formula  space group  system  measured  functional  remark  result
Sc4Al3Ge  Pmm2  -  -  MACE-MPA-0 (machine-learned potential)  -  bulk elastic modulus 70 GPa
Hf5Pd2  I4/mmm  -  -  PET-OMat-S (machine-learned potential)  -  frequency of the lowest Γ-point optical mode (negative values denote imaginary frequencies) 52.04 cm-1
ordered Sn1.25Si0.75Pb  P3m1  +3% biaxial strain in the (11-20) plane  -  PET-OMat-S (machine-learned potential)  -  average volume per atom 35.6 Å3/atom
PdNi6Au2In3  P3m1  -  -  PET-OMat-S (machine-learned potential)  -  elastic tensor component C11 211.0 GPa; elastic tensor component C12 121.5 GPa; elastic tensor component C13 92.60 GPa; elastic tensor component C33 152.3 GPa; elastic tensor component C44 7.67 GPa
TiFe4Ir  F-43m  -  -  PBEsol  -  magnetic moment per atom 1.13 μ_B/atom
WPt2Se3Te3  Cm  at 4 GPa  -  r2SCAN+rVV10  -  a-axis lattice constant 19.87 angstrom; unit-cell parameter b 3.689 angstrom; c-axis length 5.429 angstrom; mass per unit volume 9.960 g/cc; average distance from each atom to its closest neighbor 2.558 angstrom
Ag3Pd5  Cm  -  -  MACE-MPA-0 (machine-learned potential)  -  ΔHf -0.03 eV atom⁻¹
AgSbS16F6  C2/c  at 1.5 GPa  -  r2SCAN+D3(BJ)-ATM  doubtful  electron effective mass m* 1.73 m₀
Zr2Ti2Fe2As3  Amm2  -  -  PBEsol+DMFT  -  maximum PM-phase persistent d-shell moment 0.566 μB; maximum instantaneous local moment of a d shell 1.851 μB; quasiparticle mass enhancement 1.457
TaO  P4/nmm  -  TaO (Fm-3m): volume 10.81 Å³/atom (diffraction)  PBEsol  -  average volume per atom 11.3 Å3/atom
ordered In0.5Ga0.25Al0.25N  Amm2  +1% uniaxial strain along [100], other dimensions held  -  r²SCAN  -  onset energy of strong light absorption (abs. coeff. 10/μm) 2.776 eV; reflectivity R(λ = 589 nm) 19.51 %; refractive index at a wavelength of 589 nm 2.541; extinction coefficient at 589 nm 0.300; refractive index at a wavelength of 193 nm 2.391; extinction coefficient at 193 nm 1.220
ordered Hg0.75Zn0.25S  Amm2  Ima2 order  -  HSE06  -  mass per unit volume 6.755 g/cc; average distance from each atom to its closest neighbor 2.462 angstrom; a-axis lattice constant 4.092 angstrom; unit-cell parameter b 8.207 angstrom; c-axis length 11.64 angstrom